At the DFT (PBE) level, Ba3CdOP2 (P4/mmm, no. 123) shows an average volume per atom of 33.0 Å^3/atom.
According to DFT (PBEsol), CoNi3Sn4 (P2/m, no. 10) has an average volume per atom of 16.7 Å^3/atom.
According to DFT (PBEsol), Cl3PY2 (P4/mmm, no. 123) (-0.75% (100) biaxial strain) has an average volume per atom of 25.7 Å^3/atom.
At the DFT (PBE) level, Ag3Cu3Sn2 (Amm2, no. 38) (+1% strain applied along the [010] axis) shows an average volume per atom of 17.2 Å^3/atom.
At the MACE-MPA-0 (machine-learned potential) level, double perovskite CrFeLa2O6 (R-3, no. 148) (-1% strain applied along the [0001] axis) (remark: not the ground state) shows an average volume per atom of 12.4 Å^3/atom.
According to DFT (PBE), B4CoFe3 (Pm, no. 6) (-1.2% (010) biaxial strain) has an average volume per atom of 7.8 Å^3/atom.
According to PET-OMat-S (machine-learned potential), Cr2O3 (R-3c) (at 5 GPa) has an average volume per atom of 10.1 Å^3/atom. In experiments on Cr2O3 (R-3c) at ambient pressure, the volume is 9.64 Å³/atom (298 K, diffraction).
According to rev-vdW-DF2, Ge4S2SeTe (Pm) (+2% biaxial strain in the (001) plane) has an average volume per atom of 24.2 Å^3/atom.
At the GFN1-xTB (tight binding) level, CN5Ti6 (P2/m, no. 10) (+1.6% (001) biaxial strain) shows an average volume per atom of 9.5 Å^3/atom.
At the PET-MAD-S 1.6 (machine-learned potential) level, Ni2Ge (Pnma) (-1.5% biaxial strain in the (001) plane) shows an average volume per atom of 11.4 Å^3/atom.
According to PBE+D4, Al2GaInN4 (Cm, no. 8) (+1.5% strain applied along the [001] axis) has an average volume per atom of 12.0 Å^3/atom.
At the DFT (PBEsol) level, BN2Sc (P3m1, no. 156) shows an average volume per atom of 10.0 Å^3/atom.
According to PET-OMat-S (machine-learned potential), rocksalt AgBr (at p = 3 GPa) has an average volume per atom of 23.3 Å^3/atom. Experiment gives AgBr (Fm-3m) at ambient pressure a volume of 24.04 Å³/atom (diffraction).
At the DFT (PBE) level, CrCuAs (P-62m) (remark: not the ground state) shows an average volume per atom of 15.2 Å^3/atom.
According to EAM (force field), CoCu2Ni (Pmm2, no. 25) (+1% strain applied along the [001] axis) has an average volume per atom of 11.6 Å^3/atom.
According to r2SCAN meta-GGA, Fe (Fm-3m, no. 225) (remark: doubtful) has an average volume per atom of 9.9 Å^3/atom. As measured, it has a volume of 11.58 Å³/atom (diffraction).
At the PBEsol+U level, kesterite Cu2ZnSnSe4 (I-4) shows an average volume per atom of 22.5 Å^3/atom. Measurements on Cu2ZnSnSe4 (I-42m) find a volume of 22.93 Å³/atom (diffraction).
According to DFT (PBEsol), In2N5Sc2Y (R-3m, no. 166) has an average volume per atom of 12.4 Å^3/atom.
At the SevenNet-l3i5+D3(BJ) (machine-learned potential) level, BiO3Sc (P3m1, no. 156) shows an average volume per atom of 13.3 Å^3/atom. In experiments on BiO3Sc (C2), the volume is 13.73 Å³/atom (diffraction).
At the CHGNet 0.3.0 (machine-learned potential) level, BrFNa2 (Pmmn, no. 59) (-1.6% (100) biaxial strain) shows an average volume per atom of 20.1 Å^3/atom.
At the r2SCAN meta-GGA level, rock-salt InSe (Fm-3m) shows an average volume per atom of 25.2 Å^3/atom.
According to DFT-LDA, Nb2O5 (I4/mmm) has an average volume per atom of 18.5 Å^3/atom. In the lab, Nb2O5 (C2/c) shows a volume of 11.91 Å³/atom (diffraction).
According to MACE-MPA-0+D3(BJ) (machine-learned potential), Cu2GaO4Sc (P-3m1, no. 164) has an average volume per atom of 12.1 Å^3/atom.
At the PET-MAD-S 1.6 (machine-learned potential) level, MgO2Zn (Cm, no. 8) shows an average volume per atom of 11.8 Å^3/atom.